| Compound | Space group | Case | Theory | Remark | Result | measured |
|---|---|---|---|---|---|---|
| OsTa2W | #225 | - | DFT (PBE) | - | density 18.50 g/cm³; mean distance to the nearest neighbour 2.779 Å; lattice constant a 6.417 Å; mean distance from the W site to its 8 nearest neighbours 2.779 Å | - |
| Li3Ni3AgO8 | R-3m | - | DFT (PBEsol) | - | density of states within about 0.4 eV of the Fermi level 0.510 states/eV per atom; spin polarisation near the Fermi level 47.24 %; largest spin moment on one atom 0.577 μB | - |
| MgO2Sn | #74 | uniaxially strained by -3.6% along [010] | r2SCAN+D3(BJ) | - | volume 16.1 Å³/atom | - |
| BaF6Pt | #148 | - | HSE06@PBE | - | calculated band gap 4.76 eV | - |
| As2BePb | #160 | - | PBEsol+D3(BJ) | - | density of states within about 0.2 eV of the Fermi level 0.132 states/eV per atom | - |
| Ba2CrO6S | #139 | - | PBE+U | - | formation energy -2.21 eV/atom | - |
| BiFe | #63 | - | DFT (PBEsol) | not the ground state | density 11.39 g/cm³; mean distance to the nearest neighbour 2.709 Å; lattice constant a 3.847 Å; lattice constant b 7.428 Å; lattice constant c 5.407 Å; mean distance from the Bi site to its 6 nearest neighbours 2.715 Å | - |
| YInGa4Al2N8 | Pm | -2.4% uniaxial strain along [100] | GLLB-SC | - | hole mass (harmonic mean over directions) 1.111 m_e | - |
| CaCu2O4Sr | #123 | under biaxial strain of +1% in the (001) plane | DFT (PBE) | - | density of states within about 0.2 eV of the Fermi level 0.193 states/eV per atom; energy relative to the unstrained cell 3.026 meV/atom; mean in-plane stress, positive in tension 3.549 GPa | - |
| LiPd | #187 | under biaxial strain of +3% in the (10-10) plane | PET-OMAD-S (machine-learned potential) | - | volume 14.0 Å³/atom | unstrained LiPd (P-6m2): volume 13.70 Å³/atom (diffraction) |
| Hg2SSe | #156 | - | DFT (PBEsol) | - | volume 27.2 Å³/atom | - |
| RbBr2Cl | P4/mmm | - | PET-MAD-S 1.6 (machine-learned potential) | - | volume 43.2 Å³/atom | - |
| trigonal Te | - | under biaxial strain of -1.5% in the (10-10) plane | DFT (PBE) | - | lowest optical phonon at the zone centre (negative if imaginary) 80.79 cm⁻¹ | - |
| rock salt HfN | - | - | DFT (r2SCAN) | - | volume 11.6 Å³/atom | volume 11.53 Å³/atom (diffraction) |
| HfN5Nb2Zr2 | #160 | pressurized to 12 GPa | DFT (PBE) | - | density of states within about 0.2 eV of the Fermi level 0.345 states/eV per atom | - |
| InN6Sc2Y3 | #8 | under biaxial strain of -1.5% in the (010) plane | DFT (PBEsol) | - | longest distance from In to its first shell of neighbours 2.422 Å; strain normal to the (010) plane 0.880 % | - |